Simulation summary

- Na3OCl (Pm-3m), -1% biaxial strain in the (001) plane: DFT (r2SCAN) volume 17.5 Å³ per atom; vs experimental value: unstrained Na3OCl (Pm-3m): volume = 18.18 Å³/atom (diffraction)
- orthorhombic SnZnAg₆ (Pmm2): PET-OMAD-S (machine-learned potential) volume 17.0 Å³ per atom
- tetragonal ordered Ba₀.₅Sr₀.₅TiO₃ (P4mm): SevenNet-0 (machine-learned potential) volume 13.0 Å³ per atom
- monoclinic TaInN₂O (C2/m), pressure: 12 GPa: SevenNet-l3i5 (machine-learned potential) volume 11.7 Å³ per atom
- trigonal CSi₂ (P3m1): DFT-PBEsol volume 12.6 Å³ per atom
- rhombohedral BiLaS₂Cl₂ (R3m), pressure: 6 GPa: DFT-PBEsol volume 23.7 Å³ per atom
- Er2Si2O7 (C2/m): rigid-ion Morse (force field) volume 13.0 Å³ per atom; vs experimental value: Er2Si2O7 (P21/c): volume = 12.69 Å³/atom (diffraction)
- trigonal Sn₄ZrS₁₀ (P3̄m1), (0001)-plane biaxial strain: +0.8%: vdW-DF volume 25.8 Å³ per atom